DFT results

When anti-CdCl2-type Cs2O is calculated with PBEsol, the mean atomic volume is 33.8 Å³ per atom. When it is measured, the volume is 33.10 Å³/atom (diffraction).
When AgAsMnO4 [P-1] is calculated with PBE+U, the mean atomic volume is 14.2 Å³ per atom.